## ordered Mg0.5Zn0.5O (R3m)
rigid-ion Morse (force field) results
V/N: 11.9 Å³/atom

## Ti2LaKO6 (Amm2)
PBEsol+U results
conduction-band effective mass: 1.02 m0

## AlCuCl2Br2 (Cm), using the CuGaCl2Br2 cell parameters
DFT-r2SCAN results
calculated E_gap: 1.90 eV
lab value: unstrained AlCuCl2Br2 (alloy, P-42c): optical gap 4.39 eV (diffuse reflectance onset)

## HfSiC2 (P3m1)
DFT-PBE results
calculated E_gap: 0.71 eV

## Ni6BSi2 (P-62m), -1.6% strain applied along the [0001] axis
DFT-PBEsol results
calculated E_gap: 0.00 eV

## AlGaBAs3 (P3m1), (0001) in-plane biaxial strain of +1.6%, no out-of-plane cell relaxation
DFT-PBE results
remark: without LO-TO splitting
top zone-centre optical mode: 597 cm^-1

## Cu3N (Pm-3m), -1.2% uniaxial strain along [001]
DFT-PBEsol results
remark: doubtful
uniaxial tensile stress (negative in compression): -3.296 GPa

## ZrSSe, 2D form, strained -1.6% along both in-plane axes
DFT-PBEsol results
conduction-band effective mass: 0.34 m0